{"compound": "ordered Hg0.5Cd0.5F2", "space_group": "P4/mmm, No. 123", "method": "r2SCAN+rVV10", "G-modulus [GPa]": 28, "Young's modulus of elasticity [GPa]": 77}
{"compound": "Pt4Al", "space_group": "I4/m, No. 87", "method": "r²SCAN", "formation energy per atom [eV/atom]": -0.48}
{"compound": "MgZrCo4", "space_group": "F-43m, No. 216", "method": "r²SCAN", "ρ_calc [g/cc]": 7.20, "energy relative to competing phases [meV per atom]": 7, "cohesive energy Ec [eV/atom]": 4.53, "electronic DOS g(EF) [per eV per atom]": 1.24}
{"compound": "InSnI3", "space_group": "Pnma, No. 62", "method": "r2SCAN+rVV10", "G-modulus [GPa]": 6, "Young's modulus of elasticity [GPa]": 16}
{"compound": "CdGa2Se4", "space_group": "R3, No. 146", "method": "r2SCAN+rVV10", "ρ_calc [g/cc]": 4.98, "energy relative to competing phases [meV per atom]": 23, "cohesive energy Ec [eV/atom]": 3.31, "expt.": "CdGa2Se4 (I-4): density 5.326 g/cm³ (X-ray diffraction)"}
{"compound": "Rh4Sb3Te5", "space_group": "R3, No. 146", "system": "point defect H(i)", "method": "r²SCAN", "Eb of one added H atom [eV]": -0.73, "ΔV on adding one H atom [Å3]": 3.1, "net spin moment change of the simulation cell after inserting one hydrogen atom [μB]": 0.00}
{"compound": "AcBO3", "space_group": "Pnma, No. 62", "method": "r²SCAN", "formation energy per atom [eV/atom]": -3.37}
{"compound": "luzonite-type In0.25Ga0.75As", "method": "HSE06+D3", "formation energy per atom [eV/atom]": -0.37}
{"compound": "K2MgNiCu3F2", "space_group": "P4/nmm, No. 129", "method": "r²SCAN", "cell volume per atom [Å^3/atom]": 15.8}
{"compound": "ordered Hf0.5Zr1.5O3", "space_group": "Cmm2, No. 35", "system": "species: O2", "method": "r²SCAN", "energy released on O2 uptake [eV per molecule]": 10.83, "O2 uptake by weight in the first reaction step [%]": 5.8}
{"compound": "K2BeS2", "space_group": "Ibam, No. 72", "method": "r²SCAN", "magnetic moment [μ_B/atom]": 0.00}
{"compound": "SbTe2 (0001) surface", "space_group": "P-3m1, No. 164", "method": "r2SCAN+D4", "surface energy γ [J m-2]": 0.16}
{"compound": "GaAl4P5", "space_group": "P21", "method": "r²SCAN", "G-modulus [GPa]": 51, "Young's modulus of elasticity [GPa]": 129}
{"compound": "GaAlSe3", "space_group": "Cmc21", "method": "HSE", "calculated minimum direct band gap [eV]": 2.74}
{"compound": "Y3O4I", "space_group": "P4/mmm, No. 123", "method": "r²SCAN", "G-modulus [GPa]": 26, "Young's modulus of elasticity [GPa]": 70}
{"compound": "Fe12SiO4(PO4)7", "space_group": "P1", "method": "r2SCAN+U", "remark": "the magnetic order is undecided", "highest magnetic moment on any atom [μB]": 3.93, "magnetisation μ0M [T]": 0.02, "FM stabilisation energy against the most favourable competing order [meV per magnetic atom]": -15}
{"compound": "Ti3Tc2Ru", "space_group": "Cmmm, No. 65", "method": "r²SCAN", "ρ_calc [g/cc]": 8.33, "energy relative to competing phases [meV per atom]": 1, "cohesive energy Ec [eV/atom]": 6.12, "electronic DOS g(EF) [per eV per atom]": 0.82}
{"compound": "CaTi2Ta4N10", "space_group": "Amm2, No. 38", "system": "point defect He(i)", "method": "r²SCAN", "net spin moment change of the simulation cell after inserting one helium atom [μB]": 0.00}
{"compound": "KLuO2", "space_group": "R-3m", "method": "an estimate of Ce³⁺'s light (PBEsol ΔSCF and a learned potential's force constants, scaled to measurement)", "estimated Eem (Ce³⁺, 5d→4f) [eV]": 2.19}
{"compound": "CuZn7Al7GeP8S8", "space_group": "R3m, No. 160", "method": "r2SCANh", "formation energy per atom [eV/atom]": -0.83}
{"compound": "TlYSe2", "space_group": "R-3m", "system": "(10-14) surface", "method": "HSE06, as a correction to r2SCAN+rVV10", "HSE06 ionisation potential (IP) [eV]": 4.19, "HSE06 electron affinity [eV]": 2.58}
{"compound": "CaMgPCl", "space_group": "P63mc, No. 186", "method": "HSE", "calculated band gap [eV]": 2.99}
{"compound": "BiSe2 (10-11) surface", "space_group": "P-3m1, No. 164", "method": "r2SCAN+rVV10", "surface energy γ [J m-2]": 0.29}
{"compound": "BiRhTi4Sn14O40", "space_group": "P-1, No. 2", "method": "r2SCANh", "cell volume per atom [Å^3/atom]": 11.7}
{"compound": "Li2MnW3O12", "space_group": "P2/c", "method": "r2SCAN+U", "G-modulus [GPa]": 65, "Young's modulus of elasticity [GPa]": 165}
{"compound": "Sc2Hf3Co3Cu2Sn2Sb3", "space_group": "R3m, No. 160", "method": "DD-r2SCANH with spin-orbit coupling", "calculated band gap [eV]": 0.77}
{"compound": "Cs10Mg7Zn3As10", "space_group": "P-4m2", "method": "HSE", "calculated minimum direct band gap [eV]": 1.20, "calculated band gap with SOC [eV]": 1.09}
{"compound": "ReIrGa5Si", "space_group": "C2/m, No. 12", "method": "r²SCAN", "ρ_calc [g/cc]": 8.87, "energy relative to competing phases [meV per atom]": 107, "cohesive energy Ec [eV/atom]": 4.43, "electronic DOS g(EF) [per eV per atom]": 0.35}
{"compound": "Sr2LaSb3O11", "space_group": "Pn-3", "method": "HSE", "calculated band gap [eV]": 0.86}
{"compound": "Cu7Se4", "space_group": "P-3m1", "method": "r²SCAN", "G-modulus [GPa]": 10, "Young's modulus of elasticity [GPa]": 27}
{"compound": "Pa3Ge (101) surface", "space_group": "I-42m, No. 121", "method": "r²SCAN", "surface energy γ [J m-2]": 1.50}
{"compound": "NbCo2Zn", "space_group": "Fm-3m, No. 225", "method": "r²SCAN", "B0 [GPa]": 179}